First-principles data

| Crystal | Symmetry | System | Method | Remark | Result | observed |
|---|---|---|---|---|---|---|
| ScSbSe2Te | R3m | - | PBE+D3(BJ) | - | arithmetic mean of the Voigt and Reuss shear moduli 26.47 GPa; aggregate Young's modulus Y (VRH) 65.30 GPa; elastic constant C11 85.80 GPa; elastic constant C12 24.16 GPa; elastic constant C13 22.93 GPa | - |
| SnTiSe4 | P3m1 | biaxially strained by +1% in the (0001) plane | DFT (LDA) | - | mean atomic volume 22.9 Å³/atom | - |
| Cd3GeO4 | Cm | - | SevenNet-0 (machine-learned potential) | doubtful: it includes the strain energy of another functional's geometry | formation energy -1.03 eV per atom | - |
| CuInTe2 (copper indium ditelluride) | R-3m | - | DFT (PBEsol) | without LO-TO splitting | maximum zone-center phonon frequency (no LO-TO splitting) 134 cm-1 | - |
| Zn2SSe | Cm | - | SCAN | - | effective mass of electrons 0.16 m₀ | - |
| orthorhombic sodium borofluoride | - | - | SevenNet-0+D3(BJ) (machine-learned potential) | - | mean atomic volume 12.0 Å³/atom | volume = 12.11 Å³/atom (diffraction) |
| Sn2Pb6Se7Te | Pm | - | PET-OMAD-S (machine-learned potential) | - | mean atomic volume 28.5 Å³/atom | - |
| akimotoite (magnesium metasilicate) | R-3 | +2% strain applied along the [0001] axis | DFT (PBEsol) | - | mean atomic volume 9.0 Å³/atom | unstrained MgSiO3 (R-3): volume = 8.75 Å³/atom (diffraction) |
| Ga5As4Sb | Cm | +4.5% strain applied along the [010] axis | PBE+D3 | - | theoretical band-gap energy 0.17 eV | - |
| PbSi | F-43m | - | MS2 | - | arithmetic mean of the Voigt and Reuss shear moduli 26.51 GPa; aggregate Young's modulus Y (VRH) 67.25 GPa; elastic constant C11 73.83 GPa; elastic constant C12 35.67 GPa; elastic constant C44 33.04 GPa | - |
| HfMoN2 | P-3m1 | - | hybrid DFT (HSE06) | - | theoretical band-gap energy 0.00 eV | - |
| K2NiF4-type ZrSr2O4 | - | -0.5% strain applied along the [110] axis | HSE06@PBE | - | theoretical band-gap energy 5.16 eV | - |
| Al2Sc5P7 | C2/m | - | DFT (PBEsol) | - | theoretical band-gap energy 0.00 eV | - |
| MgHgZnTe3 | Imm2 | - | LAK | - | theoretical smallest direct gap 1.317 eV | - |
| In3SrNaP4 | P-43m | - | MACE-MPA-0 (machine-learned potential) | - | mean atomic volume 28.4 Å³/atom | - |
| VSrCsO4 | P212121 | - | PBE+U | - | formation energy -2.74 eV per atom | - |